Calculated properties

When ordered Hf0.5Zr0.5N (space group P-6m2) is calculated with LAK, the density of states within about 0.2 eV of the Fermi level is 0.257 states/eV per atom. We ran r2SCAN+D3(BJ) on Bi3SbSTe5 (space group P1) and found that its energy of formation is -0.25 eV/atom. We ran revPBE on Ge2InGaTe5 (space group P3m1) (remark: doubtful: it includes the strain energy of another functional's geometry) and found that its energy of formation is -0.13 eV/atom. We ran DFT-PBEsol on ScGaSi2O7 (space group C2) and found that its theoretical smallest direct gap is 3.897 eV. We ran SevenNet-0 (machine-learned potential) on RuMoN2 (space group R-3m) and found that its volume is 10.2 Å³/atom. When VMoGe4 (space group P21/m) (-2% uniaxial strain along [100]) is calculated with SevenNet-0 (machine-learned potential), the energy relative to the unstrained cell is 1.507 meV/atom and the uniaxial stress, positive in tension is -1.500 GPa. When SnGeSe4 (space group I-4) (+1.5% biaxial strain in the (001) plane, other dimensions held) is calculated with HSE06@PBE, the theoretical smallest direct gap is 2.231 eV. When Na2SrSnO4 (space group P-6m2) is calculated with MACE-MPA-0 (machine-learned potential), the lowest optical phonon at the zone centre (negative if imaginary) is 72.99 cm⁻¹. We ran DFT-PBEsol on CoNiAu2Sn4 (space group C2/m) and found that its volume is 19.1 Å³/atom. We ran SevenNet-0 (machine-learned potential) on Si2GeO6 (space group C2) and found that its volume is 13.7 Å³/atom. We ran hybrid DFT (HSE06) on Mg2Zn2S3Se (space group P3m1) (-0.8% biaxial strain in the (0001) plane) and found that its theoretical band gap is 3.06 eV. As measured, PtFe (P4/mmm) has an ordered moment of 2.8 μB (for Fe, by neutron diffraction, on a bulk sample). When L10 PtFe (space group P4/mmm) is calculated with DFT-PBEsol, the density of states within about 0.2 eV of the Fermi level is 0.678 states/eV per atom, the mean Fermi velocity is 4.981 10⁵ m/s, the spin polarisation near the Fermi level is -40.68 % and the largest spin moment on one atom is 2.964 μB.